[PET-OMAD-S+D3(BJ) (machine-learned potential)] Hf2Zr2S5Se3 (space group Pm): mean atomic volume = 21.2 A^3/atom
[DFT (r2SCAN)] orthorhombic Al4Se4TeS (space group Pmm2), (100) in-plane biaxial strain of +1.5%: mean atomic volume = 28.8 A^3/atom
[PET-OMat-S (machine-learned potential)] trigonal BaMg2AsBi (space group P3m1): mean atomic volume = 31.3 A^3/atom
[hybrid DFT (HSE06)] tetragonal Pd6CoCr (space group P4/mmm) (remark: not the ground state; doubtful): mean atomic volume = 14.9 A^3/atom
[PET-OMAD-S (machine-learned potential)] rhombohedral Cu2Pt3 (space group R-3m), under an applied pressure of 20 GPa: mean atomic volume = 12.7 A^3/atom
[DFT (r2SCAN)] cubic TiHfYKO6 (space group F-43m), under an applied pressure of 2 GPa: mean atomic volume = 12.4 A^3/atom
[hybrid DFT (HSE06)] Cu2Ag7 (space group P-31m), at 3 GPa: mean atomic volume = 16.1 A^3/atom
[DFT-LDA] trigonal GaY6ScN8 (space group P3m1): mean atomic volume = 15.3 A^3/atom
[DFT (r2SCAN)] Cu4Ga3Sn3 (space group P3m1): mean atomic volume = 17.9 A^3/atom
[DFT (PBEsol)] hexagonal Co13Ti3 (space group P-6m2): mean atomic volume = 11.0 A^3/atom
[MACE-MPA-0+D3(BJ) (machine-learned potential)] Lu2S3 (space group R-3m), +1% biaxial strain in the (0001) plane: mean atomic volume = 24.6 A^3/atom
[DFT (PBEsol)] orthorhombic ZnTa2 (space group Fmmm), +1% [010] uniaxial strain: mean atomic volume = 16.5 A^3/atom
[rVV10] Bi2Te3-type indium(III) telluride: mean atomic volume = 32.2 A^3/atom; vs measured: In2Te3 (F-43m): volume 35.18 Å³/atom (diffraction)
[HISS] hexagonal IrTiGe (space group P-6m2): mean atomic volume = 14.6 A^3/atom
[MACE-MPA-0+D3(BJ) (machine-learned potential)] orthorhombic ZnAu2SiSe4 (space group Pmn21), -1% [001] uniaxial strain: mean atomic volume = 23.0 A^3/atom
[DFT (r2SCAN)] La2VNiO6 (space group R-3), +1% biaxial strain in the (0001) plane (remark: not the ground state): mean atomic volume = 11.9 A^3/atom
[SevenNet-0 (machine-learned potential)] rhombohedral Zn3HgBe3Te7 (space group R3m): mean atomic volume = 27.3 A^3/atom
[r2SCAN+rVV10] orthorhombic SnHfO4 (space group Pmn21): mean atomic volume = 12.2 A^3/atom
[DFT (PBEsol)] orthorhombic RhV (space group Cmmm): mean atomic volume = 13.2 A^3/atom; vs measured: RhV (P4/mmm): volume 13.58 Å³/atom (diffraction)
[SevenNet-0 (machine-learned potential)] tetragonal W7Nb (space group P4/mmm): mean atomic volume = 16.4 A^3/atom
[vdW-DF-cx] Ru2CuAl6 (space group C2/m), +1.2% uniaxial strain along [100]: mean atomic volume = 14.1 A^3/atom
[rVV10] WSn2S6 (space group R-3): mean atomic volume = 22.7 A^3/atom
[vdW-DF] delafossite CuLaO2 (space group R-3m), (11-20) in-plane biaxial strain of +1.5%: mean atomic volume = 19.6 A^3/atom; vs measured: unstrained CuLaO2 (R-3m): volume 18.10 Å³/atom (diffraction)
[vdW-DF] orthorhombic BiTi2Sb3 (space group Fmm2), (001) in-plane biaxial strain of +0.5%: mean atomic volume = 24.6 A^3/atom